First-principles data

compound, symmetry, functional, result, experiment
CaSc2Cu3, "P4/mmm, No. 123", r²SCAN, V_zz at the Ca nucleus -2.40 ×10²¹ V/m²; η of the EFG at Ca 0.00; Ca NQCC (absolute value) 2.36 MHz; frequency of the uppermost Ca NQR line 0.507 MHz; V_zz at the Sc nucleus 1.43 ×10²¹ V/m²; η of the EFG at Sc 0.00, -
La3Ag4Zn2, "C2/m, No. 12", r²SCAN, "real part of the dielectric function at 633 nm -12; optical dielectric constant (imaginary part, 633 nm) 10", -
W2MoCr, "P4/mmm, No. 123", r²SCAN, imaginary part of the interband dielectric function at 3 eV 24; imaginary part of the interband dielectric function at 5 eV 21, -
TlGdSiS4, "P21, No. 4", r²SCAN+rVV10 shifted to the HSE06 gap, 589 nm refractive index along an indicatrix axis inclined at 33° to a 2.48; RI at 589 nm (along b) 2.50; n at 589 nm along the indicatrix axis 15° from the crystallographic c axis 2.53, -
ScNiZn, "Cmcm, No. 63", r²SCAN, imaginary part of the interband dielectric function at 3 eV 13; imaginary part of the interband dielectric function at 5 eV 7.9, -
Pt8CuGa2, "C2/m, No. 12", r²SCAN, volume per atom 14.8 A^3/atom, -
K4CdPd3O8, "C2/m, No. 12", r²SCAN, volume per atom 14.0 A^3/atom, -
PbZnIn2O6, R3, r²SCAN shifted to the HSE06 gap, n_o(589 nm) 2.33; n_c(589 nm) 2.29, -
Ca3NiPd8, "R-3m, No. 166", r²SCAN, ΔE_f -0.53 eV/atom, -
Ce2AlGe6, "C2/m, No. 12", r²SCAN, volume per atom 21.4 A^3/atom, -
Fr3NbF7, Cm, r²SCAN, average Bader volume per Fr atom 41.6 Å³; average Bader volume per Nb atom 10.6 Å³; average Bader volume per F atom 16.1 Å³, -
LuRu4B4, "I41/acd, No. 142", r²SCAN, 5d-projected local density of states at the Fermi level per eV per lutetium atom 0.60; 4f-projected local density of states at the Fermi level per eV per lutetium atom 0.012; 4d-projected local density of states at the Fermi level per eV per ruthenium atom 1.27; 2p-projected local density of states at the Fermi level per eV per boron atom 0.22, -
ordered W0.5Mo0.5Te0.5Se1.5, "P3m1, No. 156", r²SCAN+rVV10, "number of electrons in occupied 5d states per W atom 5.0; tungsten 5d band centre (filled states only, valence band top at zero) -3.40 eV; number of electrons in occupied 4d states per Mo atom 5.4; molybdenum 4d band centre (filled states only, valence band top at zero) -2.82 eV; number of electrons in occupied 5s states per Te atom 1.8; tellurium 5s band centre (filled states only, valence band top at zero) -11.38 eV", -
SrAs2Se4, P1, r²SCAN+rVV10, band gap pressure coefficient -72.5 meV/GPa; computed dE_g/d ln V 1.60 eV; computed logarithmic volume derivative of the minimum direct bandgap 1.50 eV; bulk modulus (K) 22.0 GPa, -
Ag2Mg3F8, C2/m, r²SCAN, density of states effective mass for electrons 0.59 m_e; N_C (300 K) 1.1e+19 cm^-3; energy difference between the first and second conduction bands 3.47 eV; effective mass (holes) 21 m_e; effective hole mass for density of states calculations 17 m_e; effective density of states in the valence band at room temperature 1.8e+21 cm^-3, -
cadmium pyroantimonate, "Fd-3m, No. 227", r²SCAN + spin-orbit coupling, valence-band spin splitting 0.00 meV; valence-band linear Rashba/Dresselhaus spin-splitting coefficient 0.00 eV Å; spin-orbit-induced spin splitting in the conduction band 0.00 meV; coefficient α of the linear-in-k spin splitting in the conduction band 0.00 eV Å, -
Sr2Zn4Ge3Bi, "P-4m2, No. 115", r²SCAN, bare Drude plasma energy 5.00 eV; smallest eigenvalue of the unscreened plasma frequency tensor 1.08 eV; position of the lowest plasmon resonance 12.86 eV; opaque-surface solar absorptance α_sol 43 %; fraction of daylight transmitted by a 10-nm-thick film 19 %; hyperbolic window width 0.79 eV, -
La2Pd3Zn2, C2/m, r²SCAN, volume-specific absorption cross-section σ_abs/V of a small sphere in H₂O (400–700 nm) 18 μm²/μm³; volume-specific absorption cross-section σ_abs/V of a small sphere in H₂O (700–1350 nm) 6.2 μm²/μm³, -
La5Sb3, "P63/mcm, No. 193", r²SCAN+rVV10, average Bader volume per La atom 27.7 Å³; average Bader volume per Sb atom 39.8 Å³, -
LaCu10Ag, Pmmm, r²SCAN, volume-specific absorption cross-section σ_abs/V of a small sphere in H₂O (400–700 nm) 20 μm²/μm³; volume-specific absorption cross-section σ_abs/V of a small sphere in H₂O (700–1350 nm) 4.0 μm²/μm³, -
LiCaMgSiN3, "C2/m, No. 12", r²SCAN, band gap pressure coefficient 12.1 meV/GPa; computed dE_g/d ln V -1.33 eV; computed logarithmic volume derivative of the minimum direct bandgap -1.16 eV; bulk modulus (K) 110 GPa, -
MgInGaSe4, "I-4, No. 82", HSE06, computed smallest valence-to-conduction band separation at the same k-point 2.67 eV; computed E_g (with SOC) 2.53 eV; computed smallest same-k valence-to-conduction gap with SOC 2.53 eV, -
C15H14N2, Fdd2, r²SCAN+rVV10, average Bader volume per C atom 10.3 Å³; average Bader volume per H atom 6.1 Å³; average Bader volume per N atom 16.7 Å³, -
Ti6Nb2Mo, "P-3m1, No. 164", r²SCAN, product of resistivity and electron mean free path along the least favourable axis 10.8 ×10⁻¹⁶ Ω m²; spin polarization P of the electric current 22 %, -
Ca2Cu(AsO4)2·2H2O, "P21/c, No. 14", r²SCAN, minimum hydrogen–oxygen bond distance d_min 0.98 Å; minimum arsenic–oxygen bond distance d_min 1.67 Å; minimum copper–oxygen bond distance d_min 1.93 Å; minimum calcium–oxygen bond distance d_min 2.38 Å, -
LaRu3Si2, P6/mmm, r²SCAN, imaginary part of the interband dielectric function at 0.5 eV 28; imaginary part of the interband dielectric function at 0.75 eV 45; imaginary part of the interband dielectric function at 1 eV 27; imaginary part of the interband dielectric function at 1.25 eV 13; imaginary part of the interband dielectric function at 1.5 eV 14; imaginary part of the interband dielectric function at 2 eV 19, -
Ag2HfS3, "Cmce, No. 64", r²SCAN, volume per atom 20.3 A^3/atom, volume = 20.21 Å³/atom (diffraction)
Na2VOF4, "C2/c, No. 15", r²SCAN+U, density of states effective mass for electrons 12 m_e; N_C (300 K) 9.9e+20 cm^-3; CB1–CB2 separation within the CBM spin channel 0.00 eV; exchange splitting between the conduction band minima of the two spin channels 0.78 eV; effective hole mass for density of states calculations 23 m_e; effective density of states in the valence band at room temperature 2.7e+21 cm^-3, -
KIn4S5Cl, "P21/m, No. 11", r²SCAN, volume per atom 24.4 A^3/atom, -
LiBa2GaO4, P21/m, r²SCAN, "number of electrons in occupied 5p states per Ba atom 5.9; barium 5p band centre (filled states only, valence band top at zero) -10.66 eV; number of electrons in occupied 4s states per Ga atom 0.5; gallium 4s band centre (filled states only, valence band top at zero) -4.73 eV; number of electrons in occupied 4p states per Ga atom 0.8; gallium 4p band centre (filled states only, valence band top at zero) -2.49 eV", -
Zr4AgN2, "Cmcm, No. 63", r²SCAN, Fermi-level density of states 0.35 per eV per atom, -
KAgHgBr5, "C2/c, No. 15", r²SCAN+rVV10, 4d-projected local density of states at the Fermi level per eV per silver atom 0.42; 5d-projected local density of states at the Fermi level per eV per mercury atom 0.036; 4p-projected local density of states at the Fermi level per eV per bromine atom 0.26, -